Simulation summary

Calculations on Ca2MgNi2O6 [Amm2] with PBEsol+DMFT yield a largest persistent d-electron local moment in the paramagnet of 1.048 μ_B and a max. d-shell μ_inst of 1.445 μ_B. Calculations on Zr incorporated on the In sublattice (6-fold site) in In3S4 [I41/amd] (1-in-12 replacement) with LDA yield an electronic DOS in a window of about ±0.4 eV centered on the Fermi energy of 0.386 states/eV per atom. With PBEsol+U+SOC, we obtain for Mg2NdSi2 [P4/mmm] an electronic DOS in a window of about ±0.4 eV centered on the Fermi energy of 0.357 states/eV per atom, a highest spin magnetic moment among all atomic sites of 2.891 μ_B and a largest absolute orbital contribution to an atom's magnetic moment of 2.407 μ_B. With PBEsol+DMFT, we obtain for vanadium incorporated on the Fe sublattice (next to 8 Fe) in gupeiite (triiron silicide) (1-in-24 replacement) a largest persistent d-electron local moment in the paramagnet of 2.312 μ_B and a max. d-shell μ_inst of 2.586 μ_B. Calculations on Ba2OsHO6 [Cm] with PBEsol (remark: not the ground state; doubtful: the moment doesn't fit the electron count, so bands are partly filled on this k-mesh) yield a highest spin magnetic moment among all atomic sites of 0.402 μ_B. Calculations on CdHg6SeTe2S4 [Cm] with r2SCAN yield a formation enthalpy of -0.28 eV/atom. With rSCAN, we obtain for a (001) slab of potassium trichloride [P-1] (film thickness 22.8 Å) (remark: doubtful: it includes the strain energy of another functional's geometry) a surface energy σ of 0.05 J/m2. With PBEsol+U, we obtain for a (100) slab of SmRh2B2C [I4/mmm] (film thickness 3.8 Å) a magnetization M of 0.98 μB/atom. In experiments on undoped BaSnO3 (cubic perovskite, Pm-3m), the band gap is 2.97 eV (single crystal, 300 K, STEM-EELS). Calculations on Na incorporated on the Sn sublattice in cubic barium stannate (1-in-8 replacement) with HISS yield a calculated largest eigenvalue gap in the neighborhood of the Fermi level of 3.832 eV, a calculated energy gap between occupied and unoccupied states of 0.000 eV, a total magnetization of the cell of 3 μ_B and a highest spin magnetic moment among all atomic sites of 0.304 μ_B. Calculations on In7P5Sb2 [P1] with r2SCAN yield an a of 4.308 Å, a lattice parameter b of 7.440 Å and a unit-cell parameter c of 12.92 Å. Calculations on a sheet of ZrTi3Te8 [R-3m] (1 layer) with rVV10 yield a formation enthalpy of -0.56 eV/atom. With r2SCAN, we obtain for Zr10Ga2CdIn3 [Fmm2] a calculated Eg of 0.00 eV. Calculations on Cr substituting for Fe (site 1 of 3) in Fe3Co5 [P4mm] (1 in 12) with PBEsol (remark: doubtful) yield an electronic DOS in a window of about ±0.4 eV centered on the Fermi energy of 1.002 states/eV per atom, a spin polarization near the Fermi level of -50.74 %, a total magnetization of the cell of 58.41 μ_B and a highest spin magnetic moment among all atomic sites of 2.678 μ_B. Calculations on YScPd [Pnma] with r2SCAN yield an a of 6.952 Å, a lattice parameter b of 4.697 Å, a unit-cell parameter c of 8.412 Å, a theoretical density of 5.810 g/cc, an average nearest-neighbor distance of 2.716 Å and a smallest interatomic separation of 2.662 Å. With r2SCAN, we obtain for a (110) slab of trivanadium tetrasulfide [C2/m] (film thickness 9.2 Å) (remark: not the ground state; doubtful) an electronic DOS in a window of about ±0.2 eV centered on the Fermi energy of 0.319 states/eV per atom, a spin polarization near the Fermi level of 55.05 % and a highest spin magnetic moment among all atomic sites of 2.008 μ_B. With GAM, we obtain for Fe6Co2PdPtNi6 [Fmm2] a magnetization M of 1.63 μB/atom.